First-principles data

Ru2CuAl (Pmmm), on the lattice of Pt2CuAl / LDA / electronic density of states near the Fermi level (within about 0.2 eV) 1.377 states/eV per atom / average electron speed at the Fermi level 3.048 10⁵ m/s
tetragonal Ga₂At₃ (I4₁/amd), (110) in-plane biaxial strain of +0.75% / LDA (remark: without LO-TO splitting) / highest Γ-point phonon frequency 128 cm-1
rhombohedral Ge₃C (R3m), under uniaxial strain of -2.25% in the [11-20] direction / GFN1-xTB (tight binding) / electronic density of states near the Fermi level (within about 0.2 eV) 0.141 states/eV per atom / ΔE vs. the undeformed cell 1.270 meV per atom / uniaxial tensile stress (negative in compression) -0.773 GPa
monoclinic GaSBr (C2/m), fixed AlSBr cell / rVV10 / calculated lowest direct bandgap 1.992 eV
alpha-N (Pa-3), at 1.5 GPa / rVV10 / calculated lowest direct bandgap 6.710 eV [expt.: N2 (Pa-3): optical gap 8.5 eV (film, 6 K, VUV absorption)]
rhombohedral GaCdAsS (R3m), (0001) in-plane biaxial strain of -1% / PET-OMAD-S+D3(BJ) (machine-learned potential) / ΔE vs. the undeformed cell 1.777 meV per atom / mean biaxial stress (tension positive) -1.263 GPa
rhombohedral ordered GaP₀.₂Sb₀.₈ (R3m), fixed In₅PSb₄ cell / r2SCAN+SOC / electronic density of states near the Fermi level (within about 0.2 eV) 0.047 states/eV per atom
trigonal Sn₂PdCo (P-3m1) / PBEsol / bulk resistivity at room temperature 10.3 μΩ-cm